tetragonal PbTiO3 [P4mm], +1% biaxial strain in the (001) plane; GGA-PBE; average volume per atom 14 Å3/atom [observed: unstrained PbTiO3 (P4mm): volume 12.68 Å³/atom (298 K, diffraction)]
Sb2AsPO10 [C2], -1.5% uniaxial strain along [001]; PET-OMAD-S (machine-learned potential); average volume per atom 13 Å3/atom
CuPbCs₂Br₆ [Fm-3m, No. 225]; GGA-PBEsol; average volume per atom 32 Å3/atom
MoTaTe₄ [P-6m2, No. 187], +2.4% biaxial strain parallel to (0001); rev-vdW-DF2; average volume per atom 27 Å3/atom
TiS (titanium monosulfide) [P-6m2, No. 187]; r²SCAN; average volume per atom 15 Å3/atom [observed: TiS (R-3m): volume 14.86 Å³/atom (diffraction)]
Co₆ZrGe₆ [P6/mmm, No. 191], +1.6% biaxial strain parallel to (11-20); DFT-LDA; average volume per atom 13 Å3/atom [observed: unstrained Co6ZrGe6 (P6/mmm): volume 13.32 Å³/atom (diffraction)]
HfSSe [P3m1], P3m1 order with 25% unlike pairs; PBE+D3(BJ); average volume per atom 23 Å3/atom
Zn₂MgO₃ [Cm, No. 8]; vdW-DF-C09; average volume per atom 12 Å3/atom
C15 Al₂Sr; GGA-PBEsol; average volume per atom 23 Å3/atom
ZnSnN₂ (zinc tin nitride) [P-6m2, No. 187]; rev-vdW-DF2; average volume per atom 13 Å3/atom
Si5GeP8 [Cc]; r²SCAN; average volume per atom 21 Å3/atom
MoW₃Se₈ [Imm2, No. 44]; rVV10; average volume per atom 21 Å3/atom
SiGeO4 [P21/c], +0.75% biaxial strain in the (001) plane; PET-OMat-S (machine-learned potential); average volume per atom 9 Å3/atom
Al₂CuNi [P4/mmm, No. 123], +1.5% biaxial strain parallel to (001); GGA-PBE; average volume per atom 13 Å3/atom
trigonal antimony triiodide, under 4 GPa; PBE+D3(BJ); average volume per atom 34 Å3/atom [observed: SbI3 (R-3) at ambient pressure: volume 42.20 Å³/atom (diffraction)]
HfZrO₄ (HZO) [P2₁/m, No. 11], +0.8% biaxial strain parallel to (001); PET-OMat-S+D3(BJ) (machine-learned potential); average volume per atom 11 Å3/atom
ZrTiS₄ [R-3m, No. 166], under 10 GPa; PET-OMat-S (machine-learned potential); average volume per atom 16 Å3/atom
3C-SiC [F-43m]; GGA-PBE; average volume per atom 10 Å3/atom [observed: volume 10.35 Å³/atom (diffraction)]
Hg₄SeSTe₂ [P4/mmm, No. 123]; r2SCAN+rVV10; average volume per atom 25 Å3/atom
BaSrZr2O6 [Amm2]; MACE-MPA-0 (machine-learned potential); average volume per atom 15 Å3/atom
NbTaC₂ [R-3m, No. 166]; GGA-PBE; average volume per atom 11 Å3/atom
HfZr3O8 [P-4m2]; PET-OMat-S (machine-learned potential); average volume per atom 11 Å3/atom
InPd₂Sb [Pmma, No. 51], +1% biaxial strain parallel to (010); GGA-PBE; average volume per atom 21 Å3/atom
baddeleyite-type titanium dioxide [P2₁/c, No. 14]; MACE-MPA-0 (machine-learned potential); average volume per atom 10 Å3/atom [observed: volume 8.68 Å³/atom (diffraction)]